LiPdF3 [R-3]
functional: r2SCAN+rVV10
volume: 11 Å³/atom

Ta2Mo3 [I4/mmm], treated as non-magnetic
functional: r2SCAN+rVV10
calculated band gap: 0.0 eV

Ba2CoSbO6 [C2/c]
functional: r2SCAN+U
density: 6.89 g/cm³
energy above competing phases: 7 meV/atom

Fe2Cr2O5F3 [Amm2]
functional: r2SCAN+U
volume: 10 Å³/atom

Mg3Au [P6_3/mmc]
functional: DFT (r2SCAN)
volume: 20 Å³/atom
measured: volume = 19.72 Å³/atom (diffraction)

LaCoSi [I4_1md]
functional: DFT (PBE)
shear modulus: 31.1 GPa
Young's modulus: 84 GPa

CoNi5Ir [Cm]
functional: DFT (r2SCAN)
formation energy: 0.0 eV/atom

CuAlSnSe4 [I-4]
functional: HSEsol
magnetic moment: 0.0 μB/atom

BaRuO4 [Cc]
functional: DFT (r2SCAN)
spin polarisation of a current along its best direction: 0.0 %
largest altermagnetic splitting: 0.00 eV
mean altermagnetic splitting: 0.000 eV
lead of the best altermagnetic order over the best other: -3.4 meV per magnetic atom

γ-indium(II) selenide
functional: DD-RSH-CAM with spin-orbit coupling
calculated excess of the least direct gap over the band gap by DD-RSH-CAM: 0.00 eV

Nb2Co3Si [P63/mmc]
functional: DFT (r2SCAN)
formation energy: -0.4 eV/atom

Fr2TlAlF6 [Fm-3m]
functional: DFT (r2SCAN)
density: 6.89 g/cm³
energy above competing phases: -28 meV/atom

AgBI4 [Cc]
functional: hybrid DFT (HSE06)
calculated band gap: 3.5 eV

Li4Nb2O5 [Pmm2]
functional: DFT (r2SCAN)
density: 4.27 g/cm³
energy above competing phases: 107 meV/atom
cohesive energy: 5.36 eV/atom

lithium aluminum disulfide [Pna2_1]
functional: r2SCAN+rVV10
magnetic moment: 0.0 μB/atom

Lu2Pd4ZnSn [I4_1/amd]
functional: DFT (PBE)
formation energy: -0.8 eV/atom

RbMnHfF7 [Cm]
functional: r2SCAN+U
magnetic moment: 0.0 μB/atom

Na3Sm2Ru3O12 [P-1]
functional: hybrid DFT (HSE06)
remark: 4f levels left out
calculated band gap: 0.0 eV

CsMnTe2 [I-4m2]
functional: r2SCAN+rVV10
volume: 37 Å³/atom

Zr4BeP [I422]
functional: DFT (r2SCAN)
magnetic moment: 0.0 μB/atom

Pb2VTcO6 [C2/m]
functional: r2SCAN linear response
magnon bandwidth by linear response: 178 meV
Curie-Weiss temperature by linear response: -348 K
magnon speed by linear response: 56.8 km/s
mean-field Néel temperature by linear response: 549 K

Zr2Mn2N [P-3m1]
functional: r2SCAN+rVV10
largest atomic moment: 3.84 μB
magnetisation: 0.00 T
size of the spin polarisation at Fermi level: 0.0 %
lead of parallel spins over the best other order: -80 meV per magnetic atom

α-elemental boron [R-3m]
functional: hybrid DFT (HSE06)
calculated band gap: 2.1 eV
measured: B (phase not stated): band gap = 1.55 eV (298 K)

NbBe2 [P6_3/mmc]
functional: DFT (r2SCAN)
volume: 12 Å³/atom